DFT results

Compound  Symmetry  System  Theory  Remark  Result  measured
Sn3Si2Ge  Imm2, orthorhombic  -  DFT (PBEsol)  -  G_VRH 36.70 GPa; E_VRH 91.16 GPa; Poisson's ratio ν_H in the Hill approximation 0.242; empirical Vickers hardness estimate 5.541 GPa; longitudinal sound velocity v_l (polycrystalline) 4.681 km/s  -
silver aluminum selenide (AgAlSe2)  P-4m2, tetragonal  -  AFQMC  -  cohesive energy of the solid 3.640 eV/atom  -
lithium gallium selenide (LiGaSe2)  P-4m2, tetragonal  -  r²SCAN50  -  volume per atom 22 Å³/atom  LiGaSe2 (Pna21): volume 22.98 Å³/atom (diffraction)
Mn-Ga compound MnGa2  P4/mmm, tetragonal  -  DFT (PBEsol)  -  DOS within ~0.2 eV of E_F 0.469 states/eV per atom; mean magnitude of the group velocity on the Fermi surface 3.891 10⁵ m/s; electron spin polarization in an energy window around E_F -5.08 %; largest local spin magnetic moment μ_spin 1.430 μB  -
aluminum selenide (Al2Se5)  C2/m, monoclinic  uniaxial strain ∥ [010]: -2%  DFT-LDA  without LO-TO splitting  ω_max(Γ) 452 cm⁻¹  -
HfTiMnRu  P4mm  -  DFT (PBEsol)  -  enthalpy of formation -0.5 eV/atom  -
V-Zn-Al compound VZnAl2  I-4m2, tetragonal  -  r2SCAN meta-GGA  -  enthalpy of formation -0.2 eV/atom  -
Zr-Ti-Ag-Cu compound ZrTi3Ag2Cu2  I4mm, tetragonal  -  DFT (PBEsol)  -  DOS within ~0.4 eV of E_F 0.614 states/eV per atom; G_VRH 56.15 GPa; E_VRH 147.8 GPa; max. Γ phonon freq. (computed cell) 284.8 cm⁻¹; energy relative to the composition-weighted average of Ti2AgCu and Zr2AgCu in their P4mm forms 18.20 meV/atom; Poisson's ratio ν_H in the Hill approximation 0.316  -
CsZnSb  R3m  -  DFT (PBEsol)  -  enthalpy of formation -0.3 eV/atom  -
BaMg2Sb2  Fddd  -  PET-OMAD-S (machine-learned potential)  without LO-TO splitting  ω_max(Γ) 275 cm⁻¹  -
Mg4TaPN6  Cm, monoclinic  -  RS-DDH  -  calculated lowest direct bandgap 4.447 eV  -
InAl4P2N3  R3m, rhombohedral  -  r2SCAN meta-GGA  -  enthalpy of formation -0.7 eV/atom  -
lithium iridium selenide (LiIrSe2)  P-3m1, trigonal  in the unit cell of LiIrS2  r2SCAN meta-GGA  doubtful  mean high-frequency relative permittivity 14.23; directionally averaged long-wavelength refractive index 3.772  -
rutile GeO2  P42/mnm  +2% uniaxial strain along [110], other dimensions held  DFT-LDA  -  frequency of the lowest Γ-point optical mode (negative values denote imaginary frequencies) 158.3 cm⁻¹; mean high-frequency relative permittivity 4.398; directionally averaged long-wavelength refractive index 2.097  unstrained GeO2 (P42/mnm): electronic permittivity 4.1 (in the basal plane); unstrained GeO2 (tetragonal, rutile, P42/mnm): refractive index 2.05
manganese gallium germanide (MnGaGe)  P4/nmm, tetragonal  -  DFT-LDA  -  calculated band gap 0.0 eV  -
barium lutetium selenide (BaLu2Se3)  P-3m1, trigonal  -  r2SCAN meta-GGA  -  DOS within ~0.2 eV of E_F 0.418 states/eV per atom; G_VRH 36.17 GPa; E_VRH 91.90 GPa; second-order elastic constant C11 111.5 GPa; second-order elastic constant C12 31.44 GPa; second-order elastic constant C13 54.94 GPa  -
ZrCuGaAl  Pmmm  -  DFT (PBEsol)  without LO-TO splitting  ω_max(Γ) 338 cm⁻¹  -
CaMgPH  R-3m, rhombohedral  under biaxial strain of +2% in the (11-20) plane  HSE03  -  volume per atom 19 Å³/atom  -
calcium iridium ruthenium germanide (CaIrRuGe2)  I-4m2, tetragonal  -  DFT-LDA  -  DOS within ~0.2 eV of E_F 0.485 states/eV per atom  -
Cu2GeS3  Cmc21, orthorhombic  -  r2SCAN meta-GGA  -  average electron effective mass 0.15 m_0  -
indium gallium aluminum nitride (In2GaAl2N5)  R3m, rhombohedral  uniaxial strain ∥ [1-100]: -1%  DFT (PBEsol)  -  strain energy 0.838 meV/atom; axial stress under uniaxial loading (tensile positive) -2.114 GPa  -
eta-AuSn4  Ccce, orthorhombic  uniaxial strain ∥ [001]: +0.8%  HSE06 hybrid DFT  -  volume per atom 25 Å³/atom  unstrained AuSn4 (Aea2): volume 24.84 Å³/atom (diffraction)
lead cadmium tin telluride (Pb2CdSnTe4)  R3m, rhombohedral  uniaxial strain ∥ [0001]: -1%  SevenNet-l3i5 (machine-learned potential)  -  volume per atom 33 Å³/atom  -
Pt-Ni-Cu-Ru compound Pt2Ni2CuRu3  Fmmm, orthorhombic  under biaxial strain of -2% in the (001) plane  MS-B86bl  -  calculated band gap 0.0 eV  -
strontium lanthanum silver sulfide (SrLaAgS3)  C2/m, monoclinic  -  DFT (PBEsol)  -  enthalpy of formation -1.7 eV/atom  -
hafnium lutetium boride (HfLuB4)  Pmmm, orthorhombic  -  DFT (PBEsol)  -  Debye temperature (elastic) 685.2 K  -
Zr2Pt2Se7Te  P3m1  +1.5% uniaxial strain along [1-100]  HSE06+D3(BJ)  -  calculated band gap 0.0 eV  -
TiSSe  P3m1  -  r²SCAN+D3(BJ)  without LO-TO splitting  ω_max(Γ) 384 cm⁻¹  -
barium calcium gold phosphide (BaCaAu2P2)  P-3m1, trigonal  -  HISS  -  volume per atom 23 Å³/atom  -
Cd5SSe4  R3m, rhombohedral  -  r²SCAN+D3(BJ)-ATM+SOC  -  harmonic mean of the directional hole effective masses 0.246 m_0  -
TiZr3S5Se3  P3m1  -  rVV10  -  incompressibility 37 GPa  -
PbHg4Se2Te3  R3m  -  DFT (PBEsol)  -  volume per atom 34 Å³/atom  -